First-principles data

B3LYP run on alpha-beryllium chloride (remark: it relaxed far from the starting structure) finished: calculated minimum vertical gap between the valence and conduction bands = 7.94 eV
HSE06 with spin-orbit coupling run on Ta3N5 (Cmcm), on the r2SCAN structure finished: calculated minimum vertical gap between the valence and conduction bands = 2.48 eV
revPBE+D3 run on CuB2O4 (I-42d) finished: calculated minimum vertical gap between the valence and conduction bands = 0.82 eV; vs measured: band gap 4.0 eV (tetragonal, single crystal, optical absorption)
r2SCANh run on Cs3Cu2I5 (Pnma) finished: calculated minimum vertical gap between the valence and conduction bands = 3.66 eV; vs measured: optical gap 4.1 eV (300 K, lowest peak of the photoluminescence excitation spectrum)
r2SCAN run on rhombohedral AsI3 (arsenic triiodide) (No. 148) finished: calculated minimum vertical gap between the valence and conduction bands = 2.51 eV
BLYP run on Ca3ZrSi2O9 (P21/c) finished: calculated minimum vertical gap between the valence and conduction bands = 4.58 eV
r2SCANh run on WOF4 (P-1) finished: calculated minimum vertical gap between the valence and conduction bands = 6.01 eV
HSE06 run on SrTa2O6 (Pnma), on the r2SCAN structure finished: calculated minimum vertical gap between the valence and conduction bands = 4.86 eV; vs measured: band gap 4.4 eV (orthorhombic)
G0W0@HSE06 run on orthorhombic ZnGeN2 (Pna21), on the r2SCAN structure finished: calculated minimum vertical gap between the valence and conduction bands = 3.78 eV; vs measured: band gap 3.2 eV (powder, diffuse reflectance at room temperature)
HSE06+D3 run on defect chalcopyrite cadmium indium telluride finished: calculated minimum vertical gap between the valence and conduction bands = 1.72 eV; vs measured: smallest direct gap 1.25 eV (293 K, unpolarized, optical absorption)
HLE17 run on monoclinic CsBi4Te6 (cesium bismuth telluride) (No. 12), lattice parameters and atomic positions from r2SCAN+rVV10 finished: calculated minimum vertical gap between the valence and conduction bands = 0.72 eV; vs measured: band gap 0.08 eV (approximate)
r2SCAN run on triclinic AgBiP2S6 (No. 2) finished: calculated minimum vertical gap between the valence and conduction bands = 1.61 eV; vs measured: band gap 1.7 eV (powder, 295 K, diffuse reflectance)
BLYP run on tetragonal BTO finished: calculated minimum vertical gap between the valence and conduction bands = 2.55 eV; vs measured: smallest direct gap 3.13 eV (tetragonal, single crystal, 298 K, from k^2 extrapolation, optical absorption edge)
DD-RSH-CAM with spin-orbit coupling run on skutterudite CeFe4P12, based on the r2SCAN crystal structure finished: calculated minimum vertical gap between the valence and conduction bands = 1.28 eV; vs measured: optical gap 0.23 eV (filled skutterudite, optical)
r2SCAN, corrected for spin-orbit coupling run on Heusler Ru2TiSn finished: calculated minimum vertical gap between the valence and conduction bands = 0.23 eV
PBEsol run on alpha-germanium selenide finished: calculated minimum vertical gap between the valence and conduction bands = 0.73 eV; vs measured: smallest direct gap 1.15 eV (single crystal, room-temperature absorption)
HLE17 run on cubic ZnS2 (zinc disulfide) (No. 205), based on the r2SCAN crystal structure finished: calculated minimum vertical gap between the valence and conduction bands = 2.61 eV
HSE06 run on KTaO3 (Pm-3m), on the r2SCAN structure finished: calculated minimum vertical gap between the valence and conduction bands = 4.23 eV; vs measured: smallest direct gap 4.15 eV (295 K, spectroscopic ellipsometry)
PBE0 run on zinc-blende gallium arsenide (No. 216), based on the r2SCAN crystal structure finished: calculated minimum vertical gap between the valence and conduction bands = 1.93 eV; vs measured: band gap 1.43 eV (sphalerite, at Γ)
r2SCAN0 run on Pb2V2O5(SeO3)2 (P-1), on the r2SCAN structure finished: calculated minimum vertical gap between the valence and conduction bands = 4.61 eV
RPBE run on thenardite (Na2SO4) (Fddd) finished: calculated minimum vertical gap between the valence and conduction bands = 4.91 eV
LAK run on monoclinic Li(H2SeO3)(HSeO3) (lithium trihydrogen selenite) (No. 7), based on the r2SCAN crystal structure finished: calculated minimum vertical gap between the valence and conduction bands = 4.98 eV; vs measured: optical gap 4.9 eV (single crystal, 293 K, optical absorption edge)
PBE0 run on KSb5S8 (Pc) finished: calculated minimum vertical gap between the valence and conduction bands = 3.05 eV; vs measured: optical gap 1.82 eV (crystalline)
G0W0@r2SCAN run on monoclinic Rb3Nb2AsSe11 (No. 9), lattice parameters and atomic positions from r2SCAN+rVV10 finished: calculated minimum vertical gap between the valence and conduction bands = 2.36 eV
HSE06 run on Magnéli phase V5O9 (No. 2) finished: calculated minimum vertical gap between the valence and conduction bands = 1.58 eV; vs measured: band gap 0.2 eV
r2SCAN0 run on LiI (Fm-3m) finished: calculated minimum vertical gap between the valence and conduction bands = 6.51 eV; vs measured: band gap 6.1 eV (NaCl structure)
B3LYP run on B1 cesium hydride finished: calculated minimum vertical gap between the valence and conduction bands = 3.80 eV; vs measured: band gap 4.4 eV (at zero pressure)
HSE06+D3 run on chalcopyrite zinc tin phosphide finished: calculated minimum vertical gap between the valence and conduction bands = 1.90 eV; vs measured: band gap 1.45 eV (298 K)
mTASK run on Cu2CdSiS4 (Pmn21), on the r2SCAN structure finished: calculated minimum vertical gap between the valence and conduction bands = 2.37 eV; vs measured: optical gap 2.52 eV (at an unstated temperature, by diffuse reflectance spectroscopy)
PBE0 run on orthorhombic Pd(IO3)2 (palladium iodate) (No. 61), lattice parameters and atomic positions from r2SCAN+rVV10 finished: calculated minimum vertical gap between the valence and conduction bands = 3.79 eV
DD-RSH-CAM with spin-orbit coupling run on M'-yttrium tantalate (No. 13), based on the r2SCAN crystal structure finished: calculated minimum vertical gap between the valence and conduction bands = 7.36 eV; vs measured: YTaO4 (C2/c): optical gap 5.0 eV (single crystal, absorption edge from Tauc plots of polarized transmittance)
G0W0@r2SCAN, plus r2SCAN's shift by spin-orbit coupling run on thorianite (thoria), based on the r2SCAN crystal structure finished: calculated minimum vertical gap between the valence and conduction bands = 7.12 eV; vs measured: band gap 5.75 eV